How well do first-principles methods describe KBC3F5 (P21/c)?

### Volume
| source | value | notes |
|---|---|---|
| r²SCAN | 12.6 Å³/atom | calculated |
| lab | 12.63 Å³/atom | 173 K, diffraction |